AlCoLa(010) in C2/m, thickness t = 8.9 Å; r2SCAN meta-GGA; surface energy 1.36 J/m²
Ge2LaPt in Cmcm; GGA-PBEsol; volume 20.7 Å³ per atom
Co8Ni3 in C2/m; HSE06 hybrid DFT (remark: doubtful: the cells may be in different spin or electronic states, so their differences needn't come from the stated change); net moment 1.62 μB per atom
Ga2Al3P5 in C2, (100) surface, 4.3 Å film; r2SCAN meta-GGA; calculated smallest direct gap 1.288 eV
Al2Ru3Ta in P4/mmm; HSE06 hybrid DFT; density of states within about 0.2 eV of the Fermi level 0.248 states/eV per atom
Ba2CrFO3(100) in P4/nmm, thickness t = 7.9 Å; r²SCAN+rVV10; net moment 0.43 μB per atom
Mn4GaAl in Cmmm, (100) surface, 5.8 Å film; r2SCAN meta-GGA; net moment 2.34 μB per atom
MoIr8, (100) film, about 8 Å thick ({110} on the underlying cubic axes); GGA-PBEsol; density of states within about 0.2 eV of the Fermi level 1.049 states/eV per atom
CdSe4Zn3 in Pmm2, lithium atom occupying a zinc lattice site (LiZn) (site 2 of 2), on 1 of 12 sublattice sites; optB88-vdW; calculated widest gap near the Fermi level 1.088 eV; calculated gap between filled and empty levels 0.000 eV [measured: CdSe4Zn3 (alloy, F-43m): band gap 2.46 eV (film, 15 K, photoluminescence)]
Te3Y2(001) in Fddd, thickness t = 19.3 Å; vdW-DF3-opt2; ionization potential 5.10 eV
Br3CsNi(11-20) in P6_3/mmc, thickness t = 11.1 Å; DFT-LDA; largest spin moment on one atom 1.339 μB
LuBiO2 in R-3m; vdW-DF-cx; volume 17.6 Å³ per atom
MnNiPd6 in P4/mmm, cobalt atom occupying a nickel lattice site (CoNi), on 1 of 4 sublattice sites; PBEsol+DMFT; largest lasting moment of a d shell in the paramagnet 4.146 μB; largest instantaneous moment of a d shell 4.222 μB
In3Pd2 in P-3m1; MS-PBEl; density of states within about 0.4 eV of the Fermi level 0.271 states/eV per atom
Hg3STe2(100) in Cmc2_1, thickness t = 6.7 Å; HSE03; ionization potential 5.77 eV
MgPtSn in P-62m; r2SCAN meta-GGA; energy of formation -0.65 eV per atom
Al4As5In4N2P in Cm; AM05 (remark: doubtful: it includes the strain energy of another functional's geometry); energy of formation -0.25 eV per atom
Cu4Ga4Sr(101) in I4/m, thickness t = 7.9 Å; BLYP (remark: doubtful: it includes the strain energy of another functional's geometry); surface energy 0.60 J/m²
corundum-type Ga2O3, selenium atom occupying a gallium lattice site (SeGa), on 1 of 16 sublattice sites; HISS; calculated widest gap near the Fermi level 2.945 eV; calculated gap between filled and empty levels 2.945 eV; net spin moment of the cell 1 μB; largest spin moment on one atom 0.317 μB [measured: undoped Ga2O3 (α, corundum, R-3c): band gap 5.1 eV]
AsInSeZn in R3m, cadmium atom occupying a zinc lattice site (CdZn), on 1 of 7 sublattice sites; r²SCANh; calculated widest gap near the Fermi level 1.073 eV; calculated gap between filled and empty levels 1.073 eV
Al4In2PSb5 in P1, neutral indium-on-aluminum antisite (InAl) (site 4 of 4), relative to the pure elements, supercell of 24 atoms; r2SCAN meta-GGA; defect formation energy 0.24 eV
FeMoNiRh(100) in I-4m2, thickness t = 5.5 Å; GGA-PBEsol; work function 4.69 eV
Cd3SSe2 in Cc; r2SCAN meta-GGA; energy of formation -0.78 eV per atom
C5Si4Ti in Imm2, boron atom occupying a carbon lattice site (BC) (next to 4 Si), on 1 of 25 sublattice sites; HSE06 hybrid DFT; calculated widest gap near the Fermi level 1.243 eV; calculated gap between filled and empty levels 0.000 eV